DFT results

In the lab, NiPS3 (C2/m) shows an ordered moment of 1.05 μB (monoclinic layered honeycomb, for Ni, quoted from earlier experiment). We ran vdW-DF2 on NiPS3 (C2/m, no. 12) and found that its spin magnetic moment of Ni is 1.25 μ_B.
We ran BLYP on Fe2P (P-62m, no. 189) and found that its c33 is 264 GPa, its c44 is 77.0 GPa and its c66 is 78.8 GPa.